Calculated properties

[PBE] AlInN2 (R-3m, no. 166), +0.75% uniaxial strain parallel to [0001]: volume = 10.9 Å^3/atom
[optB88-vdW] CdSnSSe (R3m, no. 160): volume = 24.9 Å^3/atom
[PET-OMat-S (machine-learned potential)] FeCoPtNi (Pmm2, no. 25), -0.8% uniaxial strain parallel to [010]: volume = 12.4 Å^3/atom
[PBE+D3(BJ)] β-NaS, +1% equibiaxial strain in (0001): volume = 21.4 Å^3/atom; vs experimental value: unstrained NaS (R-3m): volume 26.23 Å³/atom (diffraction)
[PBEsol] LaSi2 (P4_132, no. 213): volume = 21.5 Å^3/atom
[PBEsol] CsCl-type TlBr: volume = 29.8 Å^3/atom; vs experimental value: volume 31.52 Å³/atom (diffraction)
[LDA] BaSn2Bi2 (P-3m1, no. 164): volume = 34.8 Å^3/atom
[r²SCAN] CdHg2ZnTe4 (Pmm2, no. 25), -2.4% uniaxial strain parallel to [001]: volume = 33.4 Å^3/atom
[PET-OMat-S (machine-learned potential)] In6AlP4As3 (R3m, no. 160), -0.5% uniaxial strain parallel to [0001]: volume = 26.8 Å^3/atom
[PET-OMat-S (machine-learned potential)] InMnO3 (P6_3/mmc, no. 194), -1.6% equibiaxial strain in (0001) (remark: not the ground state): volume = 12.0 Å^3/atom
[EAM (force field)] hexagonal close-packed Re, -1.6% uniaxial strain parallel to [1-100]: volume = 14.6 Å^3/atom; vs experimental value: unstrained Re (P63/mmc): volume 14.71 Å³/atom (diffraction)
[PBE+U] TlVSi2O6 (C2/c, no. 15): volume = 12.4 Å^3/atom